PBEsol+D3 gives monosilane (SiH4) in C2/c (6 GPa) (remark: doubtful: it relaxed to a cell whose proportions differ from the given one's by over 8%) a volume of 7.7 Å³/atom.
r²SCAN+rVV10 gives CH4P2O in P-42_1m (3 GPa) a volume of 11.9 Å³/atom.
DFT-PBEsol gives CoMo2Ru3 in P-6m2 a volume of 13.6 Å³/atom.
In experiments on Se (P3221), the volume is 27.10 Å³/atom (diffraction). DFT-r2SCAN gives trigonal elemental selenium (remark: doubtful: it relaxed to a cell whose proportions differ from the given one's by over 8%) a volume of 29.3 Å³/atom.
DFT-r2SCAN predicts that Ag4CuIn3 in P3m1 (+0.8% equibiaxial strain in (11-20)) has a volume of 19.1 Å³/atom.
DFT-r2SCAN predicts that In4Pd6SnPb in C2/m (+1% equibiaxial strain in (100)) has a volume of 18.3 Å³/atom.
DFT-HSE06 gives SrB2O3F2 in P31m a volume of 10.0 Å³/atom.
SOGGA gives NbW2Mo4 in C2/m (12 GPa) a volume of 15.0 Å³/atom.
MACE-MPA-0+D3(BJ) (machine-learned potential) gives Li3NbS2Se2 in Cc (Cc chemical order, 67% hetero-pairs) a volume of 27.4 Å³/atom.
CHGNet 0.3.0 (machine-learned potential) gives Sc6Ru4FeCo in P4/mmm (uniaxial [100] strain of +1%) a volume of 16.3 Å³/atom.
In experiments on TiFeSi2 (Pbam), the volume is 13.05 Å³/atom (diffraction). PET-OMat-S (machine-learned potential) predicts that TiFeSi2 in Fm-3m has a volume of 12.8 Å³/atom.
HSE03 gives Pd7Sn3 in C2/m a volume of 16.5 Å³/atom.
SevenNet-0 (machine-learned potential) predicts that ZnIn4P4Se in R3m has a volume of 26.0 Å³/atom.
As measured, unstrained PdS (P42/m) has a volume of 17.08 Å³/atom (diffraction). MACE-MPA-0 (machine-learned potential) predicts that PdS in P63/mmc (-1% biaxial strain in the (0001) plane) has a volume of 16.6 Å³/atom.
In experiments on CaTa2O6 (Pnma), the volume is 12.41 Å³/atom (diffraction). DFT-r2SCAN predicts that calcium metatantalate (CaTa2O6) in P4/mmm has a volume of 13.5 Å³/atom.
optPBE-vdW predicts that cadmium selenate (CdSeO4) in Cmcm has a volume of 14.9 Å³/atom.
DFT-PBEsol gives AgAuN2O6 in P2 (8 GPa) a volume of 11.5 Å³/atom.
PET-OMat-S (machine-learned potential) predicts that K2TeCl4I2 in I4/m has a volume of 37.8 Å³/atom.
DFT-r2SCAN predicts that Sc3ZnC in Cmcm has a volume of 18.0 Å³/atom.
PET-MAD-S 1.6 (machine-learned potential) predicts that IrGa4Al in I4/mcm (-1.2% biaxial strain in the (001) plane) has a volume of 16.2 Å³/atom.
PET-OMat-S (machine-learned potential) gives AgSbAs in P213 (at 1 GPa) a volume of 23.1 Å³/atom.
DFT-r2SCAN gives Au2CdSnS4 in I-42m a volume of 24.1 Å³/atom.
DFT-r2SCAN gives Fe5Sn in P-3m1 (-1.5% equibiaxial strain in (0001)) a volume of 13.0 Å³/atom.
When NaCuSe (P4/nmm) is measured, the volume is 19.11 Å³/atom (diffraction). DFT-PBEsol gives NaCuSe in Cmme a volume of 24.3 Å³/atom.
DFT-r2SCAN gives Na2LiSbSe4 in I-4 (remark: doubtful: it relaxed to a cell whose proportions differ from the given one's by over 8%) a volume of 27.7 Å³/atom.
r²SCAN+rVV10 gives Sc4RuCu2Zn in R-3m a volume of 17.0 Å³/atom.
Experimentally, unstrained Sr2Bi2O2Se3 (P21/c) has a volume of 24.33 Å³/atom (295 K, diffraction). DFT-r2SCAN gives Sr2Bi2O2Se3 in C2/m (-3% biaxial strain in the (001) plane) a volume of 23.8 Å³/atom.
DFT-PBEsol gives Rh8Ga in I4/mmm a volume of 13.6 Å³/atom.
DFT (LDA) gives HCl3 in P2_1/m a volume of 19.3 Å³/atom.
DFT-r2SCAN predicts that CuIn3Sb2S2 in P-4m2 has a volume of 27.7 Å³/atom.
DFT-r2SCAN gives VNi5 in Cmmm (uniaxial [001] strain of +1.5%) a volume of 10.8 Å³/atom.
DFT-r2SCAN predicts that Si5Ge6C in Pm has a volume of 19.6 Å³/atom.